Computed values

## GaHTe (Cm)
r2SCAN+rVV10 results
formation energy from the elements: -0.26 eV per atom

## C13H13AgN6O4 (P-1)
r2SCAN+rVV10 results
formation energy from the elements: -0.08 eV per atom

## C3Sc2Ta (C2/m)
r²SCAN results
formation energy from the elements: -0.68 eV per atom

## F11Np2Ra (Ibam)
r2SCAN+U results
formation energy from the elements: -3.80 eV per atom

## Mg8Pt2Zn (Immm)
r²SCAN results
formation energy from the elements: -0.44 eV per atom

## Ge4LaPt4Y (P4mm)
r²SCAN results
formation energy from the elements: -0.98 eV per atom

## CeRbSSe (R3m)
r2SCAN+rVV10 results
formation energy from the elements: -2.07 eV per atom

## GeSc4Te3 (I4/mmm)
r²SCAN results
formation energy from the elements: -1.23 eV per atom

## CuIn3Mg3Pd2 (P-62m)
r²SCAN results
formation energy from the elements: -0.39 eV per atom

## BiCrSe3 (P21/m)
r2SCAN+rVV10 results
formation energy from the elements: -0.58 eV per atom

## CaIrIn2Al2 (Pmma)
r²SCAN results
formation energy from the elements: -0.62 eV per atom

## K4NpO5 (P-1)
r²SCAN results
formation energy from the elements: -2.37 eV per atom

## I6S2Sn5 (C2/m)
r2SCAN+rVV10 results
formation energy from the elements: -0.53 eV per atom

## AgCo4Ti5 (P4/mmm)
r²SCAN results
formation energy from the elements: -0.29 eV per atom

## Mg3PtIn (Pmmn)
r²SCAN results
formation energy from the elements: -0.48 eV per atom

## GaRh (P2_13)
r²SCAN results
formation energy from the elements: -0.66 eV per atom
measured: GaRh (Pm-3m): formation enthalpy -146 kJ/mol (give or take 0.024, by direct synthesis calorimetry)